At the r2SCAN meta-GGA level, rhombohedral Zn$_2$Mg$_2$SeTe$_3$ in R3m, no. 160 (+2% axial strain in the [11$\bar{2}$0] direction) shows a calculated electronic band gap of 2.0 eV. According to HSE06 hybrid DFT, triclinic Mg$_3$CdHg$_2$Se$_2$Te$_4$ in P1, no. 1 has a calculated electronic band gap of 1.6 eV. At the PBEsol+D3(BJ) level, cinnabar (HgS) in P3$_2$21, no. 154 (-0.75% axial strain in the [0001] direction) shows a calculated electronic band gap of 1.3 eV. In the lab, unstrained HgS (P3121) shows a band gap of 2.0 eV (red form). According to vdW-DF3-opt2, trigonal AlGa$_3$O$_4$F$_4$ in P3m1, no. 156 has a calculated electronic band gap of 2.4 eV. According to HSE06 hybrid DFT, trigonal Mg$_3$Cd$_2$ZnSe$_6$ in P3m1, no. 156 (in the Mg$_3$Cd$_2$ZnS$_6$ lattice) has a calculated electronic band gap of 2.4 eV. According to DFT (PBEsol), CdIn2SiN4 in I-42m (at 5 GPa) has a calculated electronic band gap of 0.6 eV. According to vdW-DF2, orthorhombic Ga$_3$BNSb$_3$ in Amm2, no. 38 has a calculated electronic band gap of 0.0 eV. At the HSE06 hybrid DFT level, monoclinic InGa$_3$NAs$_3$ in Pm, no. 6 (+3% (010) biaxial strain) shows a calculated electronic band gap of 0.0 eV. At the SCAN0 level, tetragonal InGa$_3$N$_4$ in P$\bar{4}$m2, no. 115 shows a calculated electronic band gap of 2.9 eV. Experiment gives In0.25Ga0.75N (alloy, wurtzite, P63mc) a band gap of 2.71 eV (film, spectroscopic ellipsometry). According to HSE06 hybrid DFT, Pb4GeSe2Te3 in R3m (on the lattice of Pb4SnSe2Te3) has a calculated electronic band gap of 0.9 eV. According to HISS+SOC, orthorhombic MgCdZnS$_3$ in Imm2, no. 44 has a calculated electronic band gap of 3.6 eV. According to r²SCAN+SOC, tetragonal SrPtGa$_3$ in I4mm, no. 107 has a calculated electronic band gap of 0.0 eV. According to CAM-B3LYP, Cu2CdGeS2Se2 in Fmm2 (-3.6% biaxial strain in the (001) plane) has a calculated electronic band gap of 4.0 eV. According to DFT (PBEsol), tetragonal BaInN in P4/nmm, no. 129 has a calculated electronic band gap of 0.0 eV. According to GW (G0W0@HSE06), Zn2STe in P3m1 (+1% uniaxial strain along [11-20]) has a calculated electronic band gap of 1.7 eV. When unstrained ZnS0.5Te0.5 (alloy) is measured, the band gap is 2.36 eV. At the r2SCAN meta-GGA level, CaVZnF6 in P312 (+2.4% biaxial strain in the (0001) plane) shows a calculated electronic band gap of 1.4 eV. According to DFT (PBEsol), rhombohedral ScInN$_2$ in R$\bar{3}$m, no. 166 (+1.5% (0001) biaxial strain) has a calculated electronic band gap of 1.1 eV. According to HSEsol+SOC, rhombohedral InSbGeTe$_4$ in R3m, no. 160 (+2% (0001) biaxial strain) has a calculated electronic band gap of 0.4 eV. At the evGW0@r²SCAN level, tetragonal Be$_2$Zn$_3$S$_4$Se in I$\bar{4}$m2, no. 119 (+1.2% shear, axes [100] and [001]) shows a calculated electronic band gap of 4.3 eV. At the TASK level, rhombohedral FePtO$_3$ in R$\bar{3}$, no. 148 (remark: not the ground state) shows a calculated electronic band gap of 0.0 eV. At the HISS level, orthorhombic CaZnGe in Cmcm, no. 63 shows a calculated electronic band gap of 0.0 eV. At the OFR2 level, tetragonal Zr$_4$TiZn in P4/mmm, no. 123 shows a calculated electronic band gap of 0.0 eV. According to DD-r²SCANH, orthorhombic Sr$_4$N$_2$Se in Cmcm, no. 63 has a calculated electronic band gap of 1.6 eV. According to HISS, Pd9Al2Sn in P-3m1 has a calculated electronic band gap of 0.0 eV. At the HSE06 hybrid DFT level, normal spinel Mg$_2$SnO$_4$ shows a calculated electronic band gap of 3.8 eV. At the HSE06 hybrid DFT level, monoclinic Hf$_3$SnO$_8$ in C2/m, no. 12 shows a calculated electronic band gap of 4.5 eV. According to B1WC, GeSiO4 in Cmmm (at 9 GPa) has a calculated electronic band gap of 5.4 eV. According to r2SCAN meta-GGA, triclinic Zn$_4$Sn$_3$GeN$_8$ in P1, no. 1 (at a pressure of 10 GPa) has a calculated electronic band gap of 1.0 eV. At the HSE06 hybrid DFT level, monoclinic CdAl$_2$GeSbAs$_3$ in Cm, no. 8 shows a calculated electronic band gap of 1.4 eV. At the DFT (PBEsol) level, hexagonal Ni$_2$Ge in P6$_3$/mmc, no. 194 (+1% (0001) biaxial strain) shows a calculated electronic band gap of 0.0 eV. At the DD-RSH-CAM level, monoclinic MgCd$_2$BeTe$_4$ in Pm, no. 6 shows a calculated electronic band gap of 2.6 eV. At the TASK level, hexagonal RbAlPH in P6$_3$mc, no. 186 shows a calculated electronic band gap of 3.4 eV.